Simulation summary

We ran HSE06 on NbCrSr2O6 [C2/m] (at 4 gigapascals) (remark: not the ground state; without LO-TO splitting) and found that its highest phonon wavenumber at q = 0 (without LO–TO splitting) is 879 cm^-1. When Cu2B2STe3 [C2] is calculated with r²SCAN, the directional harmonic mean hole mass ⟨1/m_h*⟩⁻¹ is 0.234 m₀ and the frequency of the highest optical mode at Γ in the computed cell is 580.9 cm^-1. When RhTiP [F-43m] is calculated with HSE06, the computed smallest valence-to-conduction band gap at the same k-point is 2.848 eV and the directional harmonic mean hole mass ⟨1/m_h*⟩⁻¹ is 0.515 m₀. When CuPt2Sc [I4/mmm] is calculated with r²SCAN, the heat of formation is -0.93 eV/atom. When W2Ca3N6 [I4/mmm] is calculated with r²SCAN, the atomic volume is 13.5 Å³ per atom. When HfMnRuRh [F-43m] is calculated with mBEEF, the atomic volume is 15.2 Å³ per atom. When MgBa2Te2Cl2 [I4/mmm] is calculated with TASK, the computed band gap is 3.10 eV. We ran HSE06 on zircon lutetium vanadate (+2% strain along [110], no Poisson relaxation) and found that its computed band gap is 4.48 eV. In the lab, unstrained LuVO4 (I41/amd) shows a band gap of 3.76 eV (optical absorption). We ran HSE06 on boron monosulfide (BS) [R3m] and found that its computed smallest valence-to-conduction band gap at the same k-point is 4.247 eV. When CaGe2P2 [C2/m] is calculated with HSE06, the computed band gap is 0.00 eV. When CaZrSb2 [Cm] is calculated with r2SCAN+rVV10, the DOS within ~0.4 eV of E_F is 0.292 states/eV per atom. When AuAg2RbS2 [C2/m] (under biaxial strain of -0.8% in the (010) plane) is calculated with r²SCAN (remark: without LO-TO splitting), the highest phonon wavenumber at q = 0 (without LO–TO splitting) is 347 cm^-1. When AuSr2P [R3m] is calculated with r²SCAN (remark: without LO-TO splitting), the highest phonon wavenumber at q = 0 (without LO–TO splitting) is 221 cm^-1. When Sc3Ru2Si [P4/mmm] (on the lattice of Sc3Ru2Ga) is calculated with HISS, the DOS within ~0.2 eV of E_F is 0.330 states/eV per atom. We ran HSE12s on ordered LiMg0.5Zn0.5 [Fm-3m] and found that its second-order elastic constant C44 is 33.30 GPa and its Poisson's ratio (Voigt–Reuss–Hill average) is 0.258. When GaAgY [P6_3/mmc] is calculated with GGA-PBEsol (remark: without LO-TO splitting), the highest phonon wavenumber at q = 0 (without LO–TO splitting) is 198 cm^-1. We ran r²SCAN on calcium metaniobate (CaNb2O6) [C2/m] and found that its mean separation ⟨d⟩ between niobium and its 6 closest neighbors is 2.026 angstrom. When TiSTe [P-6m2] is calculated with rVV10, the DOS within ~0.2 eV of E_F is 0.809 states/eV per atom, the electron spin polarization in an energy window around E_F is 21.57 % and the largest atomic spin magnetic moment is 0.141 μB. When ordered In2.5Ga0.5Te2 [C2/m] is calculated with GGA-PBEsol, the DOS within ~0.4 eV of E_F is 0.330 states/eV per atom, the Hill-averaged shear modulus G_H is 20.43 GPa, the Young's modulus (Voigt–Reuss–Hill average) is 51.92 GPa, the frequency of the highest optical mode at Γ in the computed cell is 124.5 cm^-1, the mixing energy relative to In3Te2 and Ga3Te2 in the R-3m structure is 4.482 meV/atom and the Poisson's ratio (Voigt–Reuss–Hill average) is 0.271. When MoAgLiO4 [I-4] is calculated with SevenNet-0 (machine-learned potential), the K_0 is 33 GPa. We ran rVV10 on Bi2SSe2 [R-3m] and found that its atomic volume is 28.8 Å³ per atom. We ran r²SCAN on ScInN2 [P2/m] and found that its directional harmonic mean hole mass ⟨1/m_h*⟩⁻¹ is 0.620 m₀, its Hill-averaged shear modulus G_H is 118.9 GPa, its Young's modulus (Voigt–Reuss–Hill average) is 297.3 GPa, its Poisson's ratio (Voigt–Reuss–Hill average) is 0.250 and its longitudinal wave speed c_L in a polycrystal is 7.440 km s⁻¹. When AcLuS3 [Cmcm] is calculated with r²SCAN, the lowest ω_opt(Γ) (< 0 if imaginary) is 53.63 cm^-1. We ran GGA-PBEsol on IrRu [P-6m2] and found that its ρ(300 K) is 8.0 micro-ohm cm.